With r²SCAN, we obtain for B2NP (space group I-42d) (-2.4% biaxial strain in the (001) plane) an energy relative to the unstrained cell of 18.82 meV/atom and a mean in-plane stress, positive in tension of -14.84 GPa.

Calculations on CaPS2Br (space group C2/m) with rev-vdW-DF2 yield a lowest optical phonon at the zone centre (negative if imaginary) of -105.5 cm⁻¹.

Calculations on HfPtPdCu (space group I-4m2) (+2.4% biaxial strain in the (001) plane) with r2SCAN+SOC (remark: doubtful) yield an energy relative to the unstrained cell of 12.22 meV/atom.

Calculations on RbSrTlCl6 (space group P312) (on the lattice of CsSrTlCl6) with r2SCAN+D4 yield a static permittivity of 6.8.

With r²SCAN, we obtain for Hf4Cr (space group I4/m) (at 6 GPa) a density of states within about 0.2 eV of the Fermi level of 1.131 states/eV per atom.

Calculations on Hf4CuGeC2 (space group P-6m2) with PET-OMAD-S (machine-learned potential) yield a lowest optical phonon at the zone centre (negative if imaginary) of 46.14 cm⁻¹.

Calculations on K2HgCl4 (space group C2/m) with r2SCAN+D3(BJ)-ATM yield a mean electronic relative permittivity of 2.874 and a long-wavelength refractive index (mean over directions) of 1.695.

With LDA, we obtain for Ni2CuAl (space group I4/mmm) an energy of formation of -0.43 eV per atom. Experiment gives Ni2CuAl (alloy, Pm-3m) a formation enthalpy of -155.6 kJ/mol (high-temperature direct reaction calorimetry).